Crystal, Symmetry, System, experiment, Method, Remark, Result
orthorhombic ordered Zr₀.₅Ti₀.₅Si, "Pmn2₁, No. 31", -, -, r2SCAN+D3(BJ), -, heat of formation -0.92 eV atom⁻¹
hexagonal indium(III) nitride, -, "(112̄0)-oriented surface, 5.4 Å thick film", -, DFT-PBEsol, -, ionization potential (IP) 5.26 eV
monoclinic In₂Al₅AsSb₄P₂, "Cm, No. 8", -, -, PET-MAD-S 1.6 (machine-learned potential), -, polycrystalline longitudinal elastic wave velocity vl 4.742 km/s; transverse acoustic velocity vT in polycrystalline form 2.651 km/s; elastic-constant Debye temperature TD 292.8 K
VWSi2C4, P3m1, "neutral C vacancy (next to 3 Si and 1 V), 32-atom cell, from the pure elements", -, WC, doubtful: it includes the strain energy of another functional's geometry, formation energy E_f 1.87 eV
orthorhombic antimony(III) selenide, -, "atomically thin sheet, number of layers: 2", "Sb2Se3 (orthorhombic, Pbnm setting, Pnma): ionisation energy 5.13 eV ((100) face, XPS valence band edge and secondary electron cut-off)", optB88-vdW, -, ionization potential (IP) 5.27 eV
SrCu2N2, P2/m, "(110) surface, 5.0 Å film", -, DFT-PBE, -, density of electronic states g(E) within roughly 0.2 eV on either side of the Fermi level 0.749 states/eV per atom
trigonal InGaAlN₃, "P3m1, No. 156", "B_Al defect, on 1 of 4 sublattice sites", -, DFT-PBE, -, "a 3.253 Å; lattice parameter c 8.052 Å; ⟨dNN⟩ (dopant site, 4-fold coordination) 1.735 Å; relative change in mean atomic volume -3.590 %"
MnP-type nickel monosilicide, -, "(001)-oriented surface, 8.3 Å thick film", -, vdW-DF-cx, -, density of electronic states g(E) within roughly 0.2 eV on either side of the Fermi level 0.496 states/eV per atom